Within HSE06, CsZnP (P-6m2, no. 187) is found to have a theoretical minimum direct band gap of 1.530 eV, a directional harmonic mean hole mass ⟨1/mh*⟩⁻¹ of 0.268 m_e, a GH of 24.42 GPa, a Young's modulus E in the Hill approximation of 59.71 GPa, an elastic constant C11 of 96.37 GPa and an elastic constant C12 of 26.98 GPa.
VO (P4/nmm, no. 129) was studied in LDA, where its DOS near EF (about ±0.2 eV) equals 0.668 states/eV per atom and its average vF equals 3.863 10⁵ m/s.
InBPSb (R3m, no. 160) ([0001] axis strained uniaxially by -1%) was studied in vdW-DF3-opt1, where its strain energy per atom equals 1.172 meV atom⁻¹ and its uniaxial normal stress (compression negative) equals -1.666 GPa.
NbCrN (P4/nmm) (+4.5% shear strain between [100] and [001]) was studied in GGA-PBEsol, where its wavenumber of the lowest-lying optical phonon at the Brillouin zone centre (negative if imaginary) equals 138.2 cm^-1.
SrMgZnIn2 (I-4m2, no. 119) was studied in GGA-PBEsol, where its bulk modulus equals 43 GPa.
Within RPA@r2SCAN, BeZnB (F-43m) is found to have a heat of formation of 0.30 eV/atom.
ZnSnF6 (P312, no. 149) was studied in LDA (remark: doubtful), where its directional harmonic mean hole mass ⟨1/mh*⟩⁻¹ equals 2.284 m_e.
When unstrained Ga2O3 (beta, monoclinic, C2/m) is measured, the highest zone-centre phonon is 767.3 cm⁻¹ (293 K, polarized micro-Raman). Ga2O3 (Pbcn) (+2% biaxial strain in the (100) plane) was studied in GGA-PBEsol (remark: without LO-TO splitting), where its highest optical phonon frequency at Γ equals 678 cm^-1.